Computed values

Task: estimate the vdW-DF-cx result for WP₂ [#12] ([100] axis strained by +3%, remaining dimensions unchanged).
Answer: mean density of states in a window of roughly ±0.2 eV centred on EF 0.314 states/eV per atom

Task: estimate the HSE06 result for Pb₃Ge₅ [#38] (biaxial ε∥ = +2.25%, (010) plane).
Answer: mean density of states in a window of roughly ±0.2 eV centred on EF 0.159 states/eV per atom, E(ε) − E(0) 7.256 meV per atom and direction-averaged in-plane stress σip (positive for tension) 1.760 GPa

Q: What does rSCAN give for Pd₅Cu [#189] (remark: doubtful)?
A: The mean density of states in a window of roughly ±0.2 eV centred on EF is 1.800 states/eV per atom.

Experimentally, CoFe0.5Al0.5 (Pm-3m) has an ordered moment of 2.68 μB (film, 10 nm, for Fe, 300 K, XMCD sum rules).
Task: estimate the LDA result for L21 Co₂FeAl (biaxial ε∥ = -3%, (001) plane).
Answer: mean density of states in a window of roughly ±0.2 eV centred on EF 0.692 states/eV per atom, average band velocity magnitude at EF 2.848 10⁵ m/s, spin polarization near the Fermi level -38.14 %, maximum local spin moment 2.508 μ_B, E(ε) − E(0) 16.17 meV per atom and direction-averaged in-plane stress σip (positive for tension) -5.848 GPa

Q: What does r²SCAN+SOC give for HfPt₂Ag [#123]?
A: The mean density of states in a window of roughly ±0.2 eV centred on EF is 0.246 states/eV per atom and the average band velocity magnitude at EF is 7.719 10⁵ m/s.

Q: What does AM05 give for 211 MAX phase Hf₂AlC?
A: The mean density of states in a window of roughly ±0.2 eV centred on EF is 0.279 states/eV per atom.

Task: estimate the r2SCAN result for HfMoN [#129].
Answer: mean density of states in a window of roughly ±0.2 eV centred on EF 0.361 states/eV per atom

Task: estimate the PBEsol result for SrAuSb [#187] (uniaxial strain ∥ [112̄0]: +0.8%).
Answer: mean density of states in a window of roughly ±0.2 eV centred on EF 0.196 states/eV per atom, E(ε) − E(0) 0.489 meV per atom and σ_uniaxial (tensile > 0) 0.805 GPa

Q: What does LDA give for PtAu₂Zn [#99]?
A: The mean density of states in a window of roughly ±0.2 eV centred on EF is 0.298 states/eV per atom and the average band velocity magnitude at EF is 9.821 10⁵ m/s.

Task: estimate the r2SCAN result for Hf₂CO [#129].
Answer: mean density of states in a window of roughly ±0.2 eV centred on EF 0.319 states/eV per atom

Q: What does MS1 give for ZnNbF6 [P312] (at 10 GPa)?
A: The mean density of states in a window of roughly ±0.2 eV centred on EF is 1.180 states/eV per atom.

Q: What does SCAN give for MoPt [#123]?
A: The mean density of states in a window of roughly ±0.2 eV centred on EF is 0.767 states/eV per atom and the average band velocity magnitude at EF is 4.819 10⁵ m/s.

Q: What does PBEsol give for ordered Ti₀.₇₅Hf₀.₂₅ [#38] (remark: doubtful: it relaxed to a cell whose proportions differ from the given one's by over 8%)?
A: The mean density of states in a window of roughly ±0.2 eV centred on EF is 1.078 states/eV per atom, the average band velocity magnitude at EF is 2.519 10⁵ m/s, the ħω_p (directional average) is 3.564 eV, the ħω_p,ab is 3.767 eV, the ωp ∥ c is 3.118 eV and the mean ρ0 × λ over crystal directions is 13.35 10⁻¹⁶ Ω m².

Q: What does HSE06 give for RhB [#109]?
A: The mean density of states in a window of roughly ±0.2 eV centred on EF is 0.202 states/eV per atom and the average band velocity magnitude at EF is 4.651 10⁵ m/s.

Q: What does SCAN+rVV10 give for NbTa₂W₃ [#164]?
A: The mean density of states in a window of roughly ±0.2 eV centred on EF is 0.689 states/eV per atom.

Q: What does r2SCAN give for MoV₂C₂ [#166] (at the lattice parameters of ZrV₂C₂)?
A: The mean density of states in a window of roughly ±0.2 eV centred on EF is 0.819 states/eV per atom.